First-principles data

the Fe-Co-Ni compound Fe₅Co₄Ni (Cmmm) (+0.8% biaxial strain in the (001) plane) was studied in RPBE, where its density of states within about 0.2 eV of the Fermi energy equals 0.896 states/eV per atom, its spin polarisation in the vicinity of the Fermi level equals -69.01 % and its highest spin moment of any atom equals 2.778 μB. Within PBEsol, the tantalum chromium niobium carbide Ta₂Cr₃NbC₆ (Pmmm) (+1.5% uniaxial strain along [010]) is found to have a density of states within about 0.4 eV of the Fermi energy of 0.526 states/eV per atom, a spin polarisation in the vicinity of the Fermi level of 39.68 %, a highest spin moment of any atom of 1.940 μB, an E(ε) − E(0) of 3.843 meV per atom and a uniaxial stress (+ tensile, − compressive) of 8.423 GPa. A sheet of AuBr (+6% uniaxial strain in its plane, at right angles to a shortest lattice vector, other dimensions held) was studied in HSEsol, where its computed Eg^dir equals 3.150 eV. Within r2SCAN, PtOS (Cmmm) is found to have a density of states within about 0.2 eV of the Fermi energy of 0.514 states/eV per atom. the indium oxide In₂O (Pn3̄m) was studied in RPBE+D3, where its density of states within about 0.2 eV of the Fermi energy equals 0.552 states/eV per atom, its second-order elastic constant C11 equals 47.92 GPa, its second-order elastic constant C12 equals 30.92 GPa and its second-order elastic constant C44 equals -20.58 GPa. Ti₃Co₃Ge₂Si (P6̄) (-1.5% biaxial strain in the (10-10) plane) was studied in MACE-MPA-0 (machine-learned potential), where its E(ε) − E(0) equals 5.080 meV per atom and its average in-plane normal stress (+ tensile, − compressive) equals -4.075 GPa. An ultrathin sheet of GeTaVS₆ (+3% uniaxial strain in its plane, at right angles to a shortest lattice vector) was studied in LDA, where its ionization potential (IP) equals 5.80 eV. Within SevenNet-0 (machine-learned potential), TaPbSe2 (P-6m2) is found to have a cell volume per atom of 24.9 Å^3/atom. When it is measured, the volume is 23.96 Å³/atom (diffraction). TiVO4 (P-421m) (+1.5% biaxial strain in the (100) plane) was studied in PBEsol, where its lattice parameter c equals 5.872 Å, its calculated density equals 4.426 g cm⁻³, its average nearest-neighbour interatomic distance equals 1.904 Å, its distance from vanadium to the closest atom in its first coordination shell equals 1.880 Å, its distance from V to its farthest first-shell neighbor equals 1.958 Å and its εzz (z normal to the (100) plane) equals -1.905 %. β-InSe was studied in MACE-MPA-0+D3(BJ) (machine-learned potential) (remark: without LO-TO splitting), where its highest Γ-point phonon frequency equals 222 cm⁻¹. Experiment gives it a highest zone-centre phonon of 227 cm⁻¹ (micro-Raman at room temperature). HfPtS4 (P2/m) (+1.6% biaxial strain in the (001) plane, other dimensions held) was studied in PBE0+D3(BJ), where its computed Eg^dir equals 2.581 eV. Within GLLB-SC, cubic BaTiO₃ (Pm3̄m) (+2% uniaxial strain along [001]) is found to have a computed band gap of 3.75 eV. Experiment gives unstrained BaTiO3 (Pm-3m) a band gap of 3.41 eV (thermal gap from high-temperature equilibrium conductivity (above 600 C), conductivity minimum vs PO2). Heusler TaRu₂Al (at 5 GPa) was studied in MS2, where its cell volume per atom equals 14.1 Å^3/atom. the Mg-Pb compound MgPb (Pmma) (+1% uniaxial strain along [010]) was studied in EAM (force field) (remark: doubtful: it relaxed to a cell whose proportions differ from the given one's by over 8%), where its cell volume per atom equals 25.7 Å^3/atom. the hafnium nickel germanide HfNiGe (F4̄3m) was studied in GW (G₀W₀@LDA), where its computed band gap equals 0.95 eV. Within PBE, an ultrathin sheet of LaYGeI₂ (remark: doubtful) is found to have an electron affinity of 4.50 eV. Within HSEsol, Al₆P₅As (Cm) (on the lattice of Ga6P5As) is found to have a computed band gap of 2.07 eV. An ultrathin sheet of niobium tungsten sulfide NbWS₄ (+1.6% biaxial strain in its plane) was studied in PBEsol (remark: without LO-TO splitting), where its highest Γ-point phonon frequency equals 390 cm⁻¹. the Sc-Ni-Bi compound ScNiBi (F4̄3m) (on the lattice of ScNiSb) was studied in WC, where its highest spin moment of any atom equals 0.000 μB, its ν (Hill average) equals 0.277, its aggregate compressional wave velocity VP equals 4.943 km/s, its vt (polycrystal) equals 2.745 km/s and its elastic Debye temperature θD equals 345.4 K. Within PBEsol, BiAlS3 (P21/m) is found to have a cell volume per atom of 23.0 Å^3/atom. Within PBEsol, Zn2AsI (P-6m2) is found to have a lattice parameter a of 3.882 Å, a lattice parameter c of 6.659 Å, a calculated density of 6.353 g cm⁻³, an average nearest-neighbour interatomic distance of 2.690 Å, a distance from iodine to the closest atom in its first coordination shell of 3.033 Å and a distance from I to its farthest first-shell neighbor of 3.033 Å. Within PBE, KBaTiBiO6 (F-43m) (at 12 GPa) is found to have a cell volume per atom of 12.9 Å^3/atom. Within r²SCAN+rVV10, the copper fluoride CuF₂ (Pbca) (+1% uniaxial strain along [100], other dimensions held) is found to have a highest spin moment of any atom of 0.743 μB, an E(ε) − E(0) of 0.452 meV per atom and a uniaxial stress (+ tensile, − compressive) of 1.342 GPa. Experimentally, unstrained CuF2 (monoclinic distorted rutile, P21/c) has an ordered moment of 0.75 μB (for Cu, neutron powder diffraction). Within GFN1-xTB (tight binding), the indium gallium aluminum arsenide InGaAlAs₃ (P3m1) (remark: without LO-TO splitting) is found to have a highest Γ-point phonon frequency of 341 cm⁻¹. MnFeNiAl (F-43m) was studied in RPBE, where its magnetic moment equals 1.00 μ_B/atom. Within revPBE, the lanthanum yttrium aluminum oxide LaYAl₂O₆ (R32) (+2.4% biaxial strain in the (0001) plane) is found to have a computed Eg^dir of 4.569 eV. Within r²SCAN+D3(BJ), Ag2Cu7Sn2Sb (P3m1) is found to have a density of states within about 0.4 eV of the Fermi energy of 0.223 states/eV per atom. Within AM05, the Pt-Au compound Pt₃Au (Pm3̄m) is found to have a formation energy from the elements of 0.07 eV/atom. Within PET-OMAD-S (machine-learned potential), In₆P₂As₃Sb (P3m1) is found to have a G_Hill of 26.92 GPa, an E_VRH of 70.82 GPa, a second-order elastic constant C11 of 100.9 GPa, a second-order elastic constant C12 of 41.30 GPa, a second-order elastic constant C13 of 50.38 GPa and a second-order elastic constant C33 of 89.04 GPa. the Ni-Al compound NiAl₃ (R3̄m) (+0.75% biaxial strain in the (0001) plane) was studied in rev-vdW-DF2 (remark: doubtful), where its average vF equals 6.549 10⁵ m/s. Within HSE06@PBE, the calcium cadmium oxide CaCdO₂ (P4/mmm) (+3.6% biaxial strain in the (001) plane, other dimensions held) is found to have a computed band gap of 1.37 eV. Experiment gives unstrained Cd0.5Ca0.5O (alloy, Fm-3m) an optical gap of 2.83 eV. Within PBE, an ultrathin sheet of CoC₂N₂S₂ (+1.5% uniaxial strain in its plane, at right angles to a shortest lattice vector) (remark: without LO-TO splitting) is found to have a highest Γ-point phonon frequency of 2111 cm⁻¹.